Simulation summary

| formula | space group | functional | volume [Å³ per atom] | expt. |
|---|---|---|---|---|
| Li3CaCuN2 | Imma | hybrid DFT (HSE06) | 12.7 | - |
| hcp Co | P63/mmc | DFT (PBE) | 10.9 | volume 11.08 Å³/atom (diffraction) |